We ran r²SCAN on a neutral O vacancy in CaLu₂O₄ (#62) and found that its change of the net moment by a vacancy is 0.00 μB.
We ran HSE on BiO2 (C2/c) and found that its calculated least direct gap is 2.40 eV and its calculated band gap with spin-orbit coupling is 2.33 eV. Experiment gives it an optical gap of 2.0 eV (monoclinic, powder, UV-Vis diffuse reflectance) and a band gap of 2.0 eV (powder).
We ran r²SCAN on Na₃Ba₉Rh₂ (#164) and found that its bulk modulus is 11 GPa.
When a (111) slab of Sr₃Sb₄ (#43) is calculated with r²SCAN+rVV10, the surface energy is 0.56 J/m2.
We ran r²SCAN on a (001) slab of Cu₂Al₂Te₃S (#5) and found that its surface energy is 0.43 J/m2.
We ran r²SCAN+rVV10 on a (110) slab of Pb₂Se₅ (#1) and found that its surface energy is 0.35 J/m2.
We ran r²SCAN on Cs2BaNb2O7 (Fmm2) (remark: or more) and found that its electron mass in the heaviest direction is 50 mₑ and its hole mass in the heaviest direction is 50 mₑ.
We ran r²SCAN on the (510) surface of Sc5Se2 (C2/c) and found that its work function is 3.25 eV.
We ran r²SCAN+rVV10 on Cu2ZrTe3 (C2/m) and found that its elongation of the equilibrium shape is 1.37, its flatness of the equilibrium shape is 1.481, its share of the equilibrium shape on its main form of face is 35 %, its mean surface energy of the equilibrium shape is 0.46 J/m², its formation energy of a 5 nm particle is -0.494 eV per atom and its sphericity of the equilibrium shape is 0.85.
When ZrF (#225) (no spin) is calculated with r²SCAN, the formation energy is -1.45 eV/atom.
When PdHg₈As₁₅ (#1) is calculated with r²SCAN+rVV10, the net magnetic moment is 0.00 μB/atom.
We ran r²SCAN on Cr₈O₂₁ (#2) and found that its bulk modulus is 30 GPa.
We ran r²SCAN on CaPdSn2 (Cmcm) and found that its density is 6.86 g/cm³, its energy above competing phases is -11 meV/atom, its cohesive energy is 3.84 eV/atom and its states at Fermi level is 0.31 per eV per atom.
When a (101̄7) slab of ErTi₂Fe₉ (#166) is calculated with r²SCAN, the surface energy is 2.38 J/m2.
When Ca16Zr15RuO48 (P-1) is calculated with r²SCAN0, the density is 4.73 g/cm³ and the energy above competing phases is 1 meV/atom.
We ran HSE on Li₂FeBO₄ (#20) and found that its largest atomic moment is 3.79 μB, its magnetisation is 0.00 T and its lead of parallel spins over the best other order is -8 meV per magnetic atom.
When Er₄Sb₃Se (#139) is calculated with r²SCAN+rVV10, the bulk modulus is 74 GPa.
We ran rev-vdW-DF2 on ScSbSe₃ (#160) and found that its volume is 25.4 Å³/atom.
When Y₃BiS₆ (#11) is calculated with r²SCAN+rVV10, the electrons' least distance to the next band, among the states near their edge is 0.13 eV, the electron mass in the lightest direction is 0.47 mₑ, the electron mass in the heaviest direction is 40.99 mₑ, the distance from the electrons' edge to the other spin's is 0.00 eV, the electrons' distance to the next band at their edge is 0.36 eV and the holes' least distance to the next band, among the states near their edge is 0.05 eV.
When PaMnSi (#62) is calculated with r²SCAN, the shear modulus is 66 GPa and the Young's modulus is 163 GPa.
When ScNi₄H₄ (#87) is calculated with r²SCAN, the formation energy is -0.24 eV/atom.
When a (001) slab of CaNi₂Si₂ (#139) is calculated with the study of adsorption in the RPA (on RPBE's orbitals and structures), the energy of CO on one atom less that at its best other site, in the RPA is 0.70 eV.
When BiInS₂ (#11) is calculated with HSE, the calculated band gap is 0.24 eV.
When CsAgHfSe3 (P21/m) is calculated with r²SCAN+rVV10, the formation energy is -1.27 eV/atom.